{"compound": "Hf2SnSiO8", "space_group": "Cmm2, No. 35", "method": "HSE06@PBE", "theoretical maximum gap around the Fermi energy [eV]": 4.832, "theoretical occupied-unoccupied gap [eV]": 4.832}
{"compound": "In4Ga3AlN8 (indium gallium aluminum nitride)", "space_group": "Cm, No. 8", "method": "HSE06 hybrid DFT", "theoretical maximum gap around the Fermi energy [eV]": 1.699, "theoretical occupied-unoccupied gap [eV]": 1.699}
{"compound": "GeSi7", "space_group": "R3m", "system": "P substituting for Ge, 1 in 4", "method": "r2SCAN meta-GGA", "theoretical maximum gap around the Fermi energy [eV]": 0.640, "theoretical occupied-unoccupied gap [eV]": 0.000}
{"compound": "TeSe5", "space_group": "P1", "method": "PBE+D3", "remark": "doubtful", "theoretical maximum gap around the Fermi energy [eV]": 0.695, "theoretical occupied-unoccupied gap [eV]": 0.695}
{"compound": "AlB5N3P3", "space_group": "Cm, No. 8", "system": "neutral point defect N_P (site 2 of 3), 36 atoms/cell", "method": "HSE06@PBE", "theoretical maximum gap around the Fermi energy [eV]": 1.797, "theoretical occupied-unoccupied gap [eV]": 1.797}
{"compound": "SnSi4C5", "space_group": "P3m1, No. 156", "system": "point defect Ge_Si (site 4 of 4), 1 out of 16", "method": "DFT-LDA", "theoretical maximum gap around the Fermi energy [eV]": 1.028, "theoretical occupied-unoccupied gap [eV]": 1.028}
{"compound": "cubic perovskite KZnF3", "space_group": "Pm-3m", "system": "Ag substituting for Zn, 1 in 8", "method": "HSE03", "theoretical maximum gap around the Fermi energy [eV]": 4.149, "theoretical occupied-unoccupied gap [eV]": 0.000, "total spin magnetic moment of the cell [Bohr magnetons]": 1, "highest spin moment of any atom [Bohr magnetons]": 0.531}
{"compound": "BAl3P2As2", "space_group": "P3m1, No. 156", "method": "HSE06 hybrid DFT", "theoretical maximum gap around the Fermi energy [eV]": 1.468, "theoretical occupied-unoccupied gap [eV]": 1.468}
{"compound": "Pb2SnTiO6", "space_group": "R3m", "system": "Bi substituting for Pb (site 2 of 2), 1 in 6", "method": "r2SCAN meta-GGA", "remark": "doubtful: the moment doesn't fit the electron count, so bands are partly filled on this k-mesh", "theoretical maximum gap around the Fermi energy [eV]": 2.763, "theoretical occupied-unoccupied gap [eV]": 0.000}
{"compound": "wurtzite AlN", "space_group": "P6_3mc, No. 186", "system": "neutral point defect Vac_Al, biaxial ε∥ = +1% on (0001), 36 atoms/cell", "method": "HSE06+D3(BJ)-ATM", "theoretical maximum gap around the Fermi energy [eV]": 3.057, "theoretical occupied-unoccupied gap [eV]": 0.890, "total spin magnetic moment of the cell [Bohr magnetons]": 3, "highest spin moment of any atom [Bohr magnetons]": 0.491, "experiment": "undoped AlN (wurtzite, P63mc): band gap 6.2 eV (300 K, direct)"}
{"compound": "Mg2SnSiN4", "space_group": "I-4, No. 82", "system": "neutral point defect Si_Mg (site 1 of 2), 32 atoms/cell", "method": "DFT (PBE)", "theoretical maximum gap around the Fermi energy [eV]": 1.830, "theoretical occupied-unoccupied gap [eV]": 0.000}
{"compound": "InGa3Se3S", "space_group": "P3m1, No. 156", "method": "DFT-LDA", "theoretical maximum gap around the Fermi energy [eV]": 0.507, "theoretical occupied-unoccupied gap [eV]": 0.507}
{"compound": "GaAl3O6 (gallium aluminum oxide)", "space_group": "R3, No. 146", "system": "point defect Pb_Al (site 2 of 3), 1 out of 12", "method": "HSE06+D3(BJ)", "theoretical maximum gap around the Fermi energy [eV]": 2.515, "theoretical occupied-unoccupied gap [eV]": 1.219, "total spin magnetic moment of the cell [Bohr magnetons]": 1, "highest spin moment of any atom [Bohr magnetons]": 0.310, "experiment": "GaAl3O6 (alloy, R-3c): band gap 7.88 eV (film, XPS energy-loss onset)"}
{"compound": "Sr2Ca2Sb2O", "space_group": "Imm2, No. 44", "method": "r2SCAN meta-GGA", "theoretical maximum gap around the Fermi energy [eV]": 1.185, "theoretical occupied-unoccupied gap [eV]": 1.185}
{"compound": "YAl3O6 (yttrium aluminum oxide)", "space_group": "C2/m, No. 12", "method": "HSE06@PBE", "theoretical maximum gap around the Fermi energy [eV]": 6.079, "theoretical occupied-unoccupied gap [eV]": 6.079}
{"compound": "CdHgZn3S5 (cadmium mercury zinc sulfide)", "space_group": "R3m, No. 160", "system": "point defect Ga_Zn (site 1 of 3), with 11.1% gallium", "method": "r2SCAN meta-GGA", "theoretical maximum gap around the Fermi energy [eV]": 0.749, "theoretical occupied-unoccupied gap [eV]": 0.000}